Computed values

Compound; Space group; Case; lab value; Method; Remark; Magnetic moment [Bohr magnetons per atom]
IrMoO6Ru; P3m1, no. 156; -3.6% (0001) biaxial strain; -; MS1; doubtful: the cells may be in different spin or electronic states, so their differences needn't come from the stated change; 0.11
FePt (iron platinum); R-3m, no. 166; -; FePt (P4/mmm): saturation moment per atom 1.7 μB (magnetization); SCAN+rVV10; -; 1.64
AgCl6Mo; R-3, no. 148; ε_[1-100] = +1%, uniaxial; -; HSE06; -; 0.12
MnB4 (manganese tetraboride); Pnnm, no. 58; +3% (100) biaxial strain; -; r2SCAN; -; 0.15
LaFeO3 (lanthanum ferrite); R-3c, no. 167; -; LaFeO3 (orthorhombic perovskite, Pnma): saturation moment per atom 0.0088 μB (single crystal, in a saturating field, weak ferromagnetic moment of canted antiferromagnet, bulk); AM05; -; 0.60
AuBa4Co2Zn; P-6m2, no. 187; -; -; PBEsol; -; 0.11
ZrIrCo4; F-43m; +1.5% uniaxial strain along [001]; -; PBEsol; -; 1.00
Fe6PdPt; Fm-3m, no. 225; -; -; r2SCAN; -; 2.33
Al7Co2Ni3Pt2; P4/mmm, no. 123; +2% (001) biaxial strain; -; HSE06; doubtful: the cells may be in different spin or electronic states, so their differences needn't come from the stated change; 0.14
CoMnNbSi2; I-4m2, no. 119; -; -; SOGGA; not the ground state; 0.49
MnNi3Al2; P4/mmm; -; -; SCAN; -; 0.77
FeHf2Mn3; R-3m, no. 166; -; -; r2SCAN; -; 0.85